ordered PdIn0.5Al0.5 (space group P4/mmm, #123) | DFT-HSE06 | calculated band gap 0.0 eV
CdSnPAs (space group I212121, #24), under biaxial strain of +2% in the (100) plane, other dimensions fixed | DFT-HSE06 | calculated band gap 0.5 eV
Nb2Ru5Ir (space group Amm2, #38), keeping the V2Ru5Ir lattice | BEEF-vdW | calculated band gap 0.0 eV
ordered AgZn0.5Cd0.5 (space group I-4m2, #119), keeping the Ag2ZnIn lattice | DFT-HSE06 | calculated band gap 0.0 eV
Ca2AgAlS4 (space group I-42m, #121) | DFT-HSE06 | calculated band gap 3.0 eV
cesium aluminum hydride (space group F-43m, #216) | DFT (LDA) | calculated band gap 4.0 eV
ordered InSe0.5S0.5 (space group P2/m, #10) | revTPSS | calculated band gap 1.5 eV
Ge2C3 (space group I-4m2), on the lattice of Si2C3 | DFT-PBEsol | calculated band gap 0.7 eV
ceria (CeO2) (space group Fm-3m, #225), +4.5% [001]/[110] shear strain | TASK | calculated band gap 2.4 eV; vs experiment: unstrained CeO2 (Fm-3m): band gap = 3.2 eV (bulk)
SrInBi (space group P3m1, #156) | rev-vdW-DF2 | calculated band gap 0.2 eV
zirconium diselenide (space group I-42d, #122) | HSE06@PBE | calculated band gap 2.4 eV; vs experiment: ZrSe2 (phase not stated): band gap = 1.2 eV (single crystal, 298 K, indirect, E perpendicular to c, optical transmission)
GaAl2N3 (space group P3m1), -3% uniaxial strain along [0001] | DFT-HSE06 | calculated band gap 4.4 eV; vs experiment: GaAl2N3 (alloy, P63mc): band gap = 4.87 eV (film, optical transmittance and reflectance)